{"compound": "GaAlAs2", "space_group": "Pmc21", "system": "(010) surface, 13.8 Å film", "method": "PBE", "ionization potential [eV]": 5.03}
{"compound": "cubic Ba4TeSe3", "space_group": "Pm-3m", "method": "PBEsol", "volume [Å³ per atom]": 37.2}
{"compound": "orthorhombic Ni2Pt", "space_group": "Immm", "method": "PBEsol", "lattice constant a [Å]": 2.632, "lattice constant b [Å]": 3.562, "lattice constant c [Å]": 7.739, "density [g/cm³]": 14.30, "mean distance to the nearest neighbour [Å]": 2.538, "shortest distance between two atoms [Å]": 2.533}
{"compound": "TaNb3Co8", "space_group": "R3m", "method": "SevenNet-0 (machine-learned potential)", "formation energy [eV per atom]": -0.20}
{"compound": "L10 IrV", "space_group": "P4/mmm", "system": "(110) surface, 5.8 Å film", "method": "PBEsol", "surface energy [J/m²]": 3.34}
{"compound": "4H-RuBaO3", "space_group": "P63/mmc", "system": "neutral Ba vacancy (site 2 of 2), supercell size: 40 atoms, reference: pure elements", "method": "r2SCAN", "remark": "doubtful: it includes the strain energy of another functional's geometry", "formation energy [eV]": 6.51}
{"compound": "willemite-II Si3N4", "space_group": "I-43d", "system": "O substituting for N, 12.5% O", "method": "WC", "computed widest gap near the Fermi level [eV]": 3.102, "computed gap between filled and empty levels [eV]": 0.000, "experiment": "undoped Si3N4 (amorphous): band gap 5.0 eV (approximate value)"}
{"compound": "PbZnSeTe", "space_group": "R3m", "method": "PET-MAD-S 1.6+D3(BJ) (machine-learned potential)", "remark": "without LO-TO splitting", "highest zone-center phonon frequency [cm⁻¹]": 223}
{"compound": "orthorhombic Ni3RuCoSi10", "space_group": "Imm2", "method": "PET-OMat-S (machine-learned potential)", "bulk modulus [GPa]": 156}
{"compound": "triclinic InAlSc8N10", "space_group": "P-1", "method": "PBE", "formation energy [eV per atom]": -1.57}
{"compound": "(001)-oriented baddeleyite-type HfO2 surface", "system": "slab thickness = 7.8 Å", "method": "PBE", "ionization potential [eV]": 7.24}
{"compound": "zinc-blende GeC", "method": "LDA", "computed band gap [eV]": 1.58}
{"compound": "trigonal Ge3As4", "space_group": "P31c", "system": "C at the As position (site 2 of 4), 1 of 16 replaced", "method": "PBEsol", "computed gap between filled and empty levels [eV]": 0.000}
{"compound": "BN", "space_group": "P-6m2", "system": "S substituting for N (site 2 of 2), 1 in 18", "method": "HSE06@PBE", "computed widest gap near the Fermi level [eV]": 3.591, "computed gap between filled and empty levels [eV]": 1.043, "net spin moment of the cell [μB]": 1, "largest spin moment on one atom [μB]": 0.059, "experiment": "undoped BN (P-6m2): optical gap 6.04 eV (deep-UV cryogenic micro-photoluminescence of the exciton)"}
{"compound": "(11-20)-oriented rhombohedral TaTiC2 surface", "space_group": "R-3m", "system": "slab thickness = 6.2 Å", "method": "PBEsol", "mean distance to the nearest neighbour [Å]": 2.079, "distance between the film's outermost nuclei [Å]": 4.616, "shortest distance between two atoms [Å]": 2.042}
{"compound": "monoclinic Sn2TiS6", "space_group": "C2/m", "method": "r2SCAN", "hole mass (harmonic mean over directions) [m_e]": 0.511}
{"compound": "(100)-oriented B19 IrW surface", "space_group": "Pmma", "system": "slab thickness = 11.1 Å", "method": "r2SCAN", "mean distance to the nearest neighbour [Å]": 2.666, "distance between the film's outermost nuclei [Å]": 8.835, "shortest distance between two atoms [Å]": 2.638}
{"compound": "orthorhombic Ir4GeSi3", "space_group": "Pmc21", "method": "TPSS", "remark": "doubtful", "density of states within about 0.4 eV of the Fermi level [states/eV per atom]": 0.407}
{"compound": "monoclinic VGaTe4", "space_group": "P2/m", "system": "neutral Te vacancy (next to 2 Ga and 1 V), 24-atom host supercell", "method": "optB88-vdW", "density of states within about 0.4 eV of the Fermi level [states/eV per atom]": 0.555, "spin polarisation near the Fermi level [%]": -3.78, "net spin moment of the cell [μB]": 0.178, "largest spin moment on one atom [μB]": 1.389}
{"compound": "InGaTe5", "space_group": "I-4", "system": "(100) surface, 11.9 Å film", "method": "RPBE", "remark": "doubtful: it includes the strain energy of another functional's geometry", "surface energy [J/m²]": 0.02}
{"compound": "(11-20)-oriented rhombohedral Al3GaP2Sb2 surface", "space_group": "R3m", "system": "slab thickness = 4.2 Å", "method": "PBE", "ionization potential [eV]": 5.43}
{"compound": "AlB2", "system": "(11-20) surface slab, ca. 8 Å thick", "method": "PBEsol", "lattice constant a [Å]": 3.259, "lattice constant b [Å]": 5.199, "mean distance to the nearest neighbour [Å]": 1.910, "height between the outermost atoms [Å]": 6.430}
{"compound": "ZrPbGeSiO8", "space_group": "I-4", "method": "r2SCAN", "energy of mixing from Zr2GeSiO8 and Pb2GeSiO8 in the I-4 structure [meV/atom]": -5.777}
{"compound": "(010)-oriented orthorhombic RuTiO4 surface", "space_group": "Cmmm", "system": "slab thickness = 6.7 Å", "method": "PBE", "mean distance to the nearest neighbour [Å]": 1.890, "distance between the film's outermost nuclei [Å]": 6.064, "shortest distance between two atoms [Å]": 1.824}
{"compound": "(001)-oriented orthorhombic SnCu2Ag surface", "space_group": "Cmcm", "system": "slab thickness = 8.8 Å", "method": "PBEsol", "mean distance to the nearest neighbour [Å]": 2.678, "distance between the film's outermost nuclei [Å]": 6.883, "shortest distance between two atoms [Å]": 2.663}
{"compound": "Ga2SeS", "space_group": "P-3m1", "system": "sheet, 2 layers", "method": "r²SCAN+D3(BJ)", "computed smallest direct gap [eV]": 2.284}
{"compound": "HfTiO4", "space_group": "C2/m", "system": "(100) surface, 18.1 Å film", "method": "PBEsol", "computed band gap [eV]": 3.40, "experiment": "HfTiO4 (orthorhombic, Pbcn): optical gap 3.42 eV (film, as deposited, indirect allowed transition, XPS Hf:Ti 0.48:0.52, optical absorption)"}
{"compound": "AlGaSb2", "space_group": "P-4m2", "method": "PBE+D4", "volume [Å³ per atom]": 28.9}
{"compound": "hexagonal PbHgTi4C2", "space_group": "P-6m2", "system": "neutral Ti vacancy (site 1 of 2), supercell size: 32 atoms, reference: pure elements", "method": "optB88-vdW", "remark": "doubtful: it includes the strain energy of another functional's geometry", "formation energy [eV]": 3.75}
{"compound": "(11-20)-oriented hexagonal CoRh surface", "space_group": "P-6m2", "system": "slab thickness = 7.9 Å", "method": "vdW-DF-cx", "net magnetic moment [μB per atom]": 1.18}
{"compound": "SnSi3O8", "space_group": "P2", "method": "rigid-ion Morse (force field)", "remark": "doubtful: it relaxed to a cell whose proportions differ from the given one's by over 8%", "bulk modulus [GPa]": 157}
{"compound": "(001)-oriented orthorhombic ZnMg4O5 surface", "space_group": "Immm", "system": "slab thickness = 7.4 Å", "method": "LDA", "electron affinity [eV]": 3.17}